DFT results

cobalt monophosphide (CoP) [No. 62]; MACE-MPA-0 (machine-learned potential); V/N: 11.3 Å³ per atom [experiment: volume = 11.66 Å³/atom (diffraction)]
Hf3ZrN4 [Imm2]; DFT (PBE) (remark: doubtful: it includes the strain energy of another functional's geometry); formation energy from the elements: -1.86 eV atom⁻¹
ordered Ge<sub>0.5</sub>Si<sub>0.5</sub>C [No. 187]; GFN1-xTB (tight binding) (remark: doubtful: it relaxed to a cell whose proportions differ from the given one's by over 8%); V/N: 18.2 Å³ per atom
zinc-blende ZnTe(110) slab, 13.1 Å slab; DFT (PBE); E<sub>vac</sub> − E<sub>VBM</sub>: 5.19 eV [experiment: ionisation energy = 5.76 eV ((110) face)]
Hf<sub>2</sub>ZrCN<sub>2</sub> [No. 164], Zr<sub>Hf</sub>[0], supercell size: 24 atoms; DFT (r2SCAN); density of states within about 0.4 eV of the Fermi energy: 0.273 states/eV per atom
Sc<sub>2</sub>GaN<sub>3</sub> [No. 139]; PET-OMat-S (machine-learned potential); V/N: 11.1 Å³ per atom
ordered Si<sub>0.5</sub>Ge<sub>0.5</sub>(0001) slab [No. 166], H-passivated thin film, t = 12.8 Å; HSE06@PBE; calculated E<sub>g</sub>: 1.58 eV [experiment: Si0.5Ge0.5 (alloy, amorphous): optical gap = 1.43 eV (film, hydrogenated a-Si,Ge:H, about 50 at.% Ge, magnetron sputtered, Tauc plot)]
TaSi3C4 [P3m1], V substituting for Ta, 1 in 4; DFT (PBE); density of states within about 0.4 eV of the Fermi energy: 0.216 states/eV per atom; DOS spin polarization near E<sub>F</sub>: -6.01 %; total magnetic moment per cell: 1.551 Bohr magnetons; maximum local spin moment: 0.515 Bohr magnetons